Calculated properties

Within r²SCAN, SnPdGe [F-43m] is found to have a mean atomic volume of 20.4 Å^3/atom.

Within r²SCAN+rVV10, Sr2ScInTe5 [Cmc21] is found to have a mean atomic volume of 32.9 Å^3/atom.

YGa2Sn [P4/mmm] was studied in r²SCAN, where its mean atomic volume equals 21.4 Å^3/atom.

Pa<sub>2</sub>Pb<sub>2</sub>O<sub>7</sub> [Cmmm] was studied in r²SCAN, where its mean atomic volume equals 15.5 Å^3/atom.

Within r²SCAN, CrAgTeF<sub>2</sub> [P4/mmm] is found to have a mean atomic volume of 18.0 Å^3/atom.

C<sub>8</sub>H<sub>12</sub>N<sub>2</sub>O<sub>6</sub> [P2<sub>1</sub>/c] was studied in r²SCAN+rVV10, where its mean atomic volume equals 8.4 Å^3/atom.

FeCr<sub>3</sub>W<sub>2</sub> [R-3m] was studied in r²SCAN, where its mean atomic volume equals 12.8 Å^3/atom.

SnSb<sub>7</sub> [Pm] was studied in r²SCAN+rVV10, where its mean atomic volume equals 30.5 Å^3/atom.

ZrRh4Zn2Ga [P4/mmm] was studied in r²SCAN, where its mean atomic volume equals 14.3 Å^3/atom.

Within r²SCAN+rVV10, Bi<sub>5</sub>ZrY<sub>3</sub> [P6<sub>3</sub>/mcm] is found to have a mean atomic volume of 27.8 Å^3/atom.

Al<sub>7</sub>Au<sub>3</sub>Dy [R-3c] was studied in r²SCAN, where its mean atomic volume equals 17.8 Å^3/atom. Experiment gives it a volume of 17.73 Å³/atom (diffraction).

Within r²SCAN, CuTh2(PO4)3 [C2/c] is found to have a mean atomic volume of 13.9 Å^3/atom. Experimentally, it has a volume of 13.72 Å³/atom (diffraction).